Y3AsS2(10-10) (No. 164) (13.6 Å film) was studied in vdW-DF2, where its work function equals 3.18 eV. Within GAM, Hf2ZrZnP (No. 36) (remark: doubtful: it relaxed to a cell whose proportions differ from the given one's by over 8%) is found to have a V/N of 19.4 Å³/atom. A Hf atom occupying a Ca lattice site (HfCa) in CaY2InN (No. 123) (16.7% Hf) was studied in GGA-PBEsol, where its density of states within about 0.4 eV of the Fermi energy equals 0.297 states/eV per atom. Within HSE06 hybrid DFT, LaYGeSe(11-20) (No. 160) (4.2 Å film) is found to have an E_vac − E_CBM of 2.84 eV. Al substituting for Ni in Ni2PTe2 (P63/mmc) (1 in 12) was studied in r2SCAN+D3(BJ) (remark: doubtful), where its substitutional energy equals -0.17 eV. alpha-cristobalite GeO2 (No. 92) was studied in r2SCAN meta-GGA, where its theoretical band gap equals 4.08 eV. As measured, GeO2 (rutile, P42/mnm) has a band gap of 4.6 eV (single crystal, spectroscopic ellipsometry). TiRh6Al5(010) (No. 65) (19.0 Å film) was studied in GGA-PBEsol, where its work function equals 4.98 eV. Pt3Al2(0001) (No. 194) (6.5 Å film) was studied in HSE12 (remark: doubtful), where its work function equals 4.93 eV. Within DFT-LDA, an As atom occupying a Ge lattice site (AsGe) (4-fold site) in Ca2CuZn4Ge3 (No. 21) (1 in 9) (remark: doubtful: it includes the strain energy of another functional's geometry) is found to have a substitutional energy of -0.12 eV. Within HSE06 hybrid DFT, a Cu atom occupying an Ag lattice site (CuAg) (6-fold site) in Ag2S (No. 63) (1 in 16) (remark: doubtful: it relaxed to a cell whose proportions differ from the given one's by over 8%) is found to have a theoretical largest gap near E_F of 1.873 eV and a theoretical HOMO-LUMO gap of 1.873 eV. In the lab, undoped Ag2S (P21/c) shows a band gap of 0.9 eV (300 K). SrMgGa4(11-20) (No. 187) (6.6 Å film) was studied in HISS, where its density of states within about 0.2 eV of the Fermi energy equals 0.389 states/eV per atom. A neutral H interstitial defect (H_i) in ScZnIn2 (No. 63) (32-atom cell, from the pure elements) was studied in HSE06 hybrid DFT (remark: doubtful: it includes the strain energy of another functional's geometry), where its E_f equals 0.50 eV.